At the SevenNet-l3i5 (machine-learned potential) level, tetragonal ordered Hf0.5Ti0.5O2 (space group I4_1md, tetragonal) shows a mean atomic volume of 11.7 Å³ per atom.
According to DFT (PBEsol), cubic BiBa2ScO6 (space group Fm-3m, cubic) (P4/mmm chemical order, 100% hetero-pairs) has a mean atomic volume of 14.6 Å³ per atom.
According to MACE-MPA-0 (machine-learned potential), Sc2GaAlN4 (space group P3m1) has a mean atomic volume of 12.8 Å³ per atom.
At the DFT (PBE) level, tetragonal Fe2CuSr3O6 (space group P4/mmm, tetragonal) (uniaxially strained by +1.5% along [100]) shows a mean atomic volume of 13.9 Å³ per atom.
According to PBE+U, monoclinic Sb2Fe4O9 (space group Cc, monoclinic) has a mean atomic volume of 11.8 Å³ per atom.
According to DFT (LDA), fcc elemental iron (space group Fm-3m, cubic) (remark: not the ground state; doubtful) has a mean atomic volume of 9.6 Å³ per atom. Experiment gives it a volume of 11.58 Å³/atom (diffraction).
At the MACE-MPA-0 (machine-learned potential) level, tetragonal ordered Ga0.75Al0.25As (space group I-42m, tetragonal) shows a mean atomic volume of 23.6 Å³ per atom.
At the PET-MAD-S 1.6 (machine-learned potential) level, InAlPAs (space group P3m1) shows a mean atomic volume of 24.3 Å³ per atom.